DFT results

ScBiAl₂O₆ in P3̄m1 by rSCAN => mean electron effective mass 0.46 m_e
Hf₄ZrS₂Se₈ in P3̄m1 by PET-OMAD-S+D3(BJ) (machine-learned potential) => shear modulus (Hill average) 32.74 GPa, Young's modulus (Hill average) 79.00 GPa, elastic constant C11 116.6 GPa, elastic constant C12 23.32 GPa, elastic constant C13 17.61 GPa, elastic constant C33 67.75 GPa
copper diselenide in Pnnm by r2SCAN meta-GGA => density of states within about 0.2 eV of the Fermi level 0.488 states/eV per atom
Sc4AlN5 in R-3m, -0.5% uniaxial strain along [11-20] by DFT (PBE) => mean transverse strain 0.106 %
cubic perovskite cesium lead chloride by LDA (VWN) => hole mass (harmonic mean over directions) 0.175 m_e
Al2SeS in P3m1, +4.5% biaxial strain in the (0001) plane by PBE+D3(BJ) => hole mass (harmonic mean over directions) 0.457 m_e, energy relative to the unstrained cell 32.43 meV/atom, mean in-plane stress, positive in tension 4.716 GPa
RbTaO3 in Amm2 by r2SCAN meta-GGA (remark: doubtful) => hole mass (harmonic mean over directions) 1.490 m_e
ferroelectric lithium niobate in R3c by DFT (PBE) => lowest optical phonon at the zone centre (negative if imaginary) 143.4 cm⁻¹
SnGeSi₄N₈ in Pm, +1.2% uniaxial strain along [100] by DFT (PBE) => volume 12.0 Å³/atom
Hf₃AlC₂ MAX phase by DFT (PBEsol) (remark: without LO-TO splitting) => highest zone-center phonon frequency 626 cm-1
TaWSe₄ in P6̄m2, +1.5% biaxial strain in the (0001) plane by r2SCAN meta-GGA => density of states within about 0.2 eV of the Fermi level 0.399 states/eV per atom
Ga₂Al₃Sb₂As₃ in Cm by HSE06@PBE => computed smallest direct gap 1.646 eV
AuInSe₂ in P3m1 by SevenNet-l3i5 (machine-learned potential) => bulk modulus 35 GPa
HfPtSSe3, sheet by DFT (PBE) => mean electron effective mass 0.51 m_e
Fe₃CoNi₂ in C2/m, -1% uniaxial strain along [001] by DFT (PBEsol) => density of states within about 0.2 eV of the Fermi level 0.885 states/eV per atom, spin polarisation near the Fermi level -60.41 %, largest spin moment on one atom 2.670 μB
Ru₂GeSi in P2₁ by GLLB-SC => computed band gap 0.15 eV; vs experiment: RuSi0.5Ge0.5 (alloy, P213): band gap 0.2 eV (electrical transport)
IGZO in R3m, -4.5% uniaxial strain along [0001] by DFT (PBEsol) => volume 11.6 Å³/atom
LiHTaNbO6 in R3 by SevenNet-0 (machine-learned potential) (remark: without LO-TO splitting) => highest zone-center phonon frequency 1286 cm-1
ZrMoN₂ in P3̄m1, +1% biaxial strain in the (0001) plane by DFT (PBEsol) (remark: doubtful) => density of states within about 0.2 eV of the Fermi level 0.348 states/eV per atom
SrCaO2 in R-3m, at 4 GPa by DFT (PBE) => computed smallest direct gap 3.602 eV
AgGa₄ in P6̄m2 by DFT-LDA => volume 17.0 Å³/atom
Cd4ZnSeS4 in Cm, -1.2% uniaxial strain along [010] by Stillinger-Weber (force field) => energy relative to the unstrained cell 1.110 meV/atom, uniaxial stress, positive in tension -1.235 GPa
CoNiCu2 in Pmm2, +1% uniaxial strain along [001] by EAM (force field) => volume 11.6 Å³/atom
In2Ga3AlAs6 in P3m1 by DFT (PBEsol) => formation energy -0.27 eV/atom